Simulation summary

We ran rev-vdW-DF2 on PtSe6SnV (space group P3m1) (+0.5% uniaxial strain along [11-20]) and found that its lattice parameter a is 3.718 Å, its lattice parameter c is 16.89 Å, its density is 6.860 g/cc, its nearest-neighbor distance averaged over all atoms is 2.595 Å, its shortest V–neighbor distance in the first coordination shell is 2.550 Å and its distance from V to its farthest first-shell neighbor is 2.576 Å. When O13Pb4Sn2Ta2 (space group Imm2) is calculated with DFT (PBEsol), the density is 9.073 g/cc, the nearest-neighbor distance averaged over all atoms is 2.069 Å, the lattice parameter a is 7.458 Å, the unit cell dimension b is 7.527 Å, the lattice parameter c is 10.67 Å and the average distance from the Ta site to its 5 nearest neighbors is 1.979 Å. When zinc-blende AlSb is calculated with DFT (PBEsol) (remark: doubtful), the average ε∞ is 12.36 and the orientationally averaged refractive index in the long-wavelength limit is 3.516. When AlSb (F-43m) is measured, the electronic permittivity is 10.24 and the refractive index is 3.2 (cubic, at 5000 nm). We ran TPSS on ordered Mo0.375W0.625N (space group C2/m) (+2.4% uniaxial strain along [001]) and found that its volume is 10 A^3/atom.